DFT results

r2SCAN+U run on trigonal UNa2F6 (P-3, no. 147) finished: volume = 12.9 A^3/atom [observed: UNa2F6 (P3): volume 13.01 Å³/atom (diffraction)]
r2SCAN meta-GGA run on Pd2PbBi (Cmc21) finished: D_calc = 12.34 g cm⁻³, decomposition energy (negative if stable) = 16 meV atom⁻¹, crystal binding energy relative to isolated atoms = 3.60 eV atom⁻¹, Fermi-level density of states = 0.36 per eV per atom